Formula & Space group & Case & Functional & Remark & Result & lab value \\
\hline
In$_2$AlAs$_3$ & P3m1, #156 & - & HSE03 & - & computed smallest valence-to-conduction band gap at the same k-point 0.898 eV & - \\
PtAgCu$_2$ & R$\bar{3}$m, #166 & - & EAM (force field) & - & isotropic shear modulus μ (Hill approximation) 43.31 GPa; polycrystalline Young's modulus (Hill) 116.5 GPa; elastic tensor component C$_{11}$ 210.2 GPa; elastic tensor component C$_{12}$ 105.2 GPa; elastic tensor component C$_{13}$ 72.74 GPa; elastic tensor component C$_{33}$ 207.7 GPa & - \\
HfTiN2Cl2 & Pmm2 & - & DFT-LDA & - & ΔE$_f$ -2.2 eV/atom & - \\
KBi$_2$TaO$_6$ & P4mm, #99 & - & DFT (PBE) & - & density 7.982 g cm⁻³; mean nearest-neighbour (NN) spacing 2.200 angstrom; cell length a 4.016 angstrom; lattice parameter c 9.466 angstrom; mean first-shell distance at the Bi site 2.376 angstrom & - \\
InGa$_3$N$_4$ & P$\bar{4}$m2, #115 & (001)-plane biaxial strain: +2.4%, cell clamped out of plane & SevenNet-l3i5 (machine-learned potential) & - & lowest optical-branch frequency at the BZ center (negative for an imaginary mode) 109.4 cm^-1 & - \\
MnTaC2 & Amm2 & - & r2SCAN meta-GGA & - & computed band gap 0.0 eV & - \\
vanadium dioxide(B) & - & +3.6% [010]/[001] shear strain & DFT (PBE) & - & computed band gap 0.0 eV & VO2 (C2/m): band gap = 0.6 eV (give or take 0.1, in a phase that strain holds, at an unstated temperature, by infrared spectroscopy and ellipsometry, on a twinned crystal) \\
ScZr3Si4 & Imm2 & +1% biaxial strain in the (001) plane & DFT-LDA & - & N(E) within ~0.2 eV of E$_F$ 0.476 states/eV per atom & - \\
Sc$_4$In$_3$N$_7$ & Cm, #8 & - & PET-OMat-S (machine-learned potential) & - & bulk modulus B$_0$ 180 GPa & - \\
lutetium oxide (Lu$_2$O$_3$) & P$\bar{3}$m1, #164 & same cell size and shape as La$_2$O$_3$ & DFT (PBEsol) & - & elastic tensor component C$_{11}$ 91.61 GPa; elastic tensor component C$_{12}$ 13.32 GPa; elastic tensor component C$_{13}$ 10.57 GPa; elastic tensor component C$_{33}$ 95.15 GPa; elastic tensor component C$_{44}$ 6.33 GPa & - \\
tetragonal molybdenum dioxide & - & - & DFT (PBE) & - & N(E) within ~0.2 eV of E$_F$ 0.366 states/eV per atom; spin polarization near the Fermi level 48.68 %; maximum local spin moment 1.786 Bohr magnetons & - \\
tin monosulfide (SnS) & Pnma, #62 & uniaxial strain ε = -1% along [001] & HSE06@PBE & - & computed band gap 0.9 eV & unstrained SnS (orthorhombic, Pnma): band gap = 1.08 eV (single crystal, 300 K, indirect, optical absorption) \\
B2 nickel monoaluminide & Pm$\bar{3}$m, #221 & - & DFT (PBE) & - & N(E) within ~0.2 eV of E$_F$ 0.431 states/eV per atom; average v$_F$ 6.809 10⁵ m/s; isotropic shear modulus μ (Hill approximation) 69.57 GPa; polycrystalline Young's modulus (Hill) 182.0 GPa; elastic tensor component C$_{11}$ 199.4 GPa; elastic tensor component C$_{12}$ 136.8 GPa & shear modulus = 70 GPa (single crystal, aggregate average of measured single-crystal constants), Young's modulus = 190 GPa, C11 = 211.5 GPa (B2), C12 = 137 GPa \\
Li$_8$WO$_6$ & R$\bar{3}$, #148 & - & DFT (PBE) & - & cell volume per atom 9 Å³ per atom & - \\
EuMg$_2$Bi$_2$ & P$\bar{3}$m1, #164 & ε$_{biax}$ = +2.4% in the (0001) plane & DFT (PBEsol) & - & out-of-plane strain ε$_⊥$ for the (0001) orientation -1.872 % & - \\
Ga$_8$Se$_7$S & P3m1, #156 & ε$_{biax}$ = +1% in the (0001) plane & PBE+D3(BJ) & - & cell length a 3.789 angstrom; lattice parameter c 31.36 angstrom; density 4.867 g cm⁻³; mean nearest-neighbour (NN) spacing 2.455 angstrom; shortest Ga–neighbor distance in the first coordination shell 2.402 angstrom; maximum distance from Ga to its first-shell neighbors 2.482 angstrom & - \\
ZrSiC$_2$ & Cm, #8 & uniaxial [001] strain of -3%, laterally clamped & HSE06@PBE & - & computed smallest valence-to-conduction band gap at the same k-point 0.612 eV & - \\
BiAlS$_3$ & R3c, #161 & 1.5 GPa & DFT (PBEsol) & - & computed band gap 1.2 eV & - \\
Fe$_3$Pt$_2$Co$_3$ & P$\bar{4}$m2, #115 & - & DFT (PBE) & - & cell length a 3.677 angstrom; lattice parameter c 7.475 angstrom; density 12.07 g cm⁻³; mean nearest-neighbour (NN) spacing 2.597 angstrom; shortest Pt–neighbor distance in the first coordination shell 2.595 angstrom; maximum distance from Pt to its first-shell neighbors 2.649 angstrom & - \\
SrMnO3 & C2221 & +1.5% biaxial strain in the (001) plane & DFT (PBEsol) & not the ground state & cell length a 5.518 angstrom; b-axis length 9.516 angstrom; lattice parameter c 9.004 angstrom; density 5.354 g cm⁻³; mean nearest-neighbour (NN) spacing 1.999 angstrom; shortest O–neighbor distance in the first coordination shell 1.854 angstrom & SrMnO3 (4-layer polytype, C2221): a = 5.444, b = 9.421, c = 9.063 Å (powder, 100 K, combined neutron and synchrotron X-ray Rietveld refinement, on the paper's own axes) \\
LiSbS2 & C2/c & -0.8% uniaxial strain along [010] & DFT (PBEsol) & - & energy relative to the unstrained structure 0.325 meV atom⁻¹; σ$_{uniaxial}$ (tensile > 0) -0.522 GPa & - \\
LiCaGaAs$_2$ & P3m1, #156 & - & PBE+D3 & - & bulk modulus B$_0$ 50 GPa & - \\
ScRh$_6$C$_2$S$_2$ & Pm, #6 & ε$_{biax}$ = +2% in the (100) plane & PW91 & - & N(E) within ~0.4 eV of E$_F$ 0.575 states/eV per atom & - \\
GeSi$_9$ & R3m, #160 & - & r2SCAN meta-GGA & - & average electron effective mass 0.26 m_e & - \\